First-principles data

CuScOSe (P2221) was studied in HSE, where its theoretical band gap equals 2.1 eV.
Ce2SiCl2 (R-3m) was studied in r²SCAN+rVV10, where its theoretical band gap equals 0.1 eV.
Ba2In2O5 (Ima2, No. 46) was studied in HSE, where its theoretical band gap equals 2.2 eV. When it is measured, the optical gap is 2.94 eV (at an unstated temperature, by diffuse reflectance spectroscopy, on a polycrystal).
BaCaSn4 (F-43m, No. 216) was studied in HSE, where its theoretical band gap equals 0.0 eV.
Within r²SCAN+U, Na3TiP3O9N (P1, No. 1) is found to have a theoretical band gap of 1.9 eV.
Li3In3RhO8 (R-3m) was studied in HSE, where its theoretical band gap equals 1.6 eV.
C12H16N6Zn (Fddd, No. 70) was studied in HSE, where its theoretical band gap equals 4.1 eV.
Ba5P2OSe (Cmc21, No. 36) was studied in HSE, where its theoretical band gap equals 1.2 eV.
Na3LiPu2Se6 (C2/m, No. 12) was studied in HSE, where its theoretical band gap equals 1.1 eV.
NaNpF6 (Fm-3m, No. 225) was studied in HSE, where its theoretical band gap equals 3.5 eV.
PdSn4S3 (Pm, No. 6) was studied in HSE, where its theoretical band gap equals 0.0 eV.
HgGeSe (P21/m, No. 11) was studied in HSE, where its theoretical band gap equals 0.0 eV.